First-principles data

ordered OsAl1.5Ga0.5 (C2) / GGA-PBEsol / bulk modulus B: 203 GPa
BeMnSe2 (I-42d) / PET-OMat-S (machine-learned potential) (remark: not the ground state) / bulk modulus B: 62 GPa
Rh7Sn (Fm-3m) / GFN1-xTB (tight binding) / bulk modulus B: 212 GPa
Pd5NbSi (P4/mmm) / GGA-PBEsol / bulk modulus B: 206 GPa
Ga2CuTi (Cmcm), in the ScCuGa2 lattice / GGA-PBEsol / bulk modulus B: 88 GPa
Ga6Co5Mn (Immm) / PET-OMat-S (machine-learned potential) / bulk modulus B: 132 GPa
SnZrCu4Se6 (Cm) / MACE-MPA-0 (machine-learned potential) / bulk modulus B: 51 GPa
In2CuAsSe2 (I-4m2) / GGA-PBEsol / bulk modulus B: 60 GPa
1T-NbS2 (P-3m1) / r2SCAN+D3(BJ) / bulk modulus B: 48 GPa; vs experiment: NbS2 (3-layer polytype, R3m): bulk modulus 57 GPa (powder X-ray diffraction in a diamond anvil cell to 14 GPa)
Ni2GeS4 (Fd-3m) / GGA-PBEsol / bulk modulus B: 100 GPa
RhCaSe3 (Cmcm) / SevenNet-l3i5 (machine-learned potential) / bulk modulus B: 57 GPa
YBaSb (I4/mmm) / PET-MAD-S 1.6 (machine-learned potential) / bulk modulus B: 38 GPa